First-principles data

Crystal; Symmetry; System; Functional; Remark; Result; measured
FePt3Si4; R3, no. 146; -; SevenNet-l3i5 (machine-learned potential); -; "elastic stiffness c11 217.6 GPa; elastic stiffness c12 197.8 GPa; elastic stiffness c13 201.1 GPa; elastic stiffness c33 254.1 GPa; elastic stiffness c44 18.39 GPa"; -
Cl6CoIr; -; two-dimensional structure, +1.5% in-plane biaxial strain; PBE; -; VBM depth below vacuum 6.35 eV; -
In2SSe; -; two-dimensional structure; PET-MAD-S 1.6 (machine-learned potential); -; softest optical mode frequency at q = 0 (negative if unstable) 37.00 cm-1; -
Nb4S5Se3; P3m1, no. 156; ε_biax = +2% in the (0001) plane; rev-vdW-DF2; -; volume per atom 21.1 Å3/atom; -
GeSn; P6_3mc, no. 186; -; rVV10; doubtful: it includes the strain energy of another functional's geometry; heat of formation 0.07 eV/atom; -
As3O8Y; Cm, no. 8; -; PBEsol; -; electron effective mass m* 1.69 mₑ; -
N2SiZn; R3m, no. 160; -; HSE06@PBE; -; theoretical direct band gap 2.204 eV; -
CdO3Sn; Pnma, no. 62; -; PBE; -; theoretical direct band gap 0.656 eV; band gap = 3.0 eV (powder)
GeO4Si; Cmmm, no. 65; -1% [100] uniaxial strain; PBE; -; volume per atom 8.8 Å3/atom; -
N5NbTi2Zr2; Immm, no. 71; +3% equibiaxial strain in (100), other strain components zero; r2SCAN; -; "average nearest-neighbor distance 2.218 Å; shortest center-to-vertex distance in the Zr coordination polyhedron 2.243 Å; maximum first-shell bond length around zirconium 2.332 Å"; -
S2Se4Sn3; -; two-dimensional structure, -0.8% in-plane biaxial strain; PBEsol; doubtful; VBM depth below vacuum 5.89 eV; -
PbSi3C3Sn; R3m; -; rev-vdW-DF2; -; "density 6.086 g/cm3; average nearest-neighbor distance 2.064 Å; unit-cell parameter a 3.138 Å; unit cell dimension c 42.83 Å; avg. 1NN shell distance (Pb site) 2.809 Å"; -
MgZn; P6_3/mmc, no. 194; -; PBE; -; volume per atom 18.2 Å3/atom; -
AgCu2In2Ni; P-6m2, no. 187; 3 GPa; PBEsol; -; density of states within about 0.2 eV of the Fermi energy 0.321 states/eV per atom; -
GeS3SeSn; P1, no. 1; -1% [001] uniaxial strain; PBEsol; -; volume per atom 26.2 Å3/atom; -
Fe3MnN; P4/mmm, no. 123; -; LDA; -; "density of states within about 0.2 eV of the Fermi energy 1.002 states/eV per atom; spin polarization near EF -35.02 %; maximum site-projected spin moment 3.042 μB"; -
L12 Pt3Ti; Pm-3m, no. 221; -; MACE-MPA-0 (machine-learned potential); -; "longitudinal acoustic velocity (polycrystalline average) 4.829 km/s; polycrystalline transverse sound velocity 2.555 km/s; θD from elastic constants 342.4 K"; -
CdMg2O4Zn; P4/mmm, no. 123; -; PBEsol; -; "unit-cell parameter a 4.400 Å; unit cell dimension c 4.402 Å; density 5.658 g/cm3; average nearest-neighbor distance 2.200 Å; shortest center-to-vertex distance in the Mg coordination polyhedron 2.200 Å; maximum first-shell bond length around magnesium 2.201 Å"; -
Cu2GaInSe4; I-4, no. 82; -; PBEsol; -; "unit-cell parameter a 5.667 Å; unit cell dimension c 11.37 Å; density 5.709 g/cm3; average nearest-neighbor distance 2.423 Å"; -
beta-GaSe; P63/mmc; -; LDA; without LO-TO splitting; top zone-centre optical mode 316 cm-1; highest zone-centre phonon = 306.4 cm⁻¹ (hexagonal layered (beta), single crystal, Raman scattering)
ZrSe3; P21/m; +2% uniaxial strain along [010]; r2SCAN+D3(BJ); -; "maximum first-shell bond length around selenium 2.880 Å; average lateral strain -0.474 %"; -
NaS2Sm; P4/mmm, no. 123; ε_biax = -1.6% in the (001) plane; PBE; -; "density of states within about 0.2 eV of the Fermi energy 1.631 states/eV per atom; average Fermi velocity 0.805 10⁵ m/s; spin polarization near EF 99.38 %; maximum site-projected spin moment 5.160 μB; total energy per atom referenced to zero strain 5.440 meV/atom; average in-plane normal stress (+ tensile, − compressive) -2.243 GPa"; -
Nb2Cr2CN; P4mm; -2.25% biaxial strain in the (001) plane; LDA (VWN); -; density of states within about 0.2 eV of the Fermi energy 0.346 states/eV per atom; -
GaIn2P3; Imm2, no. 44; -1.6% [010] uniaxial strain; PBEsol+D3; -; electron effective mass m* 0.08 mₑ; -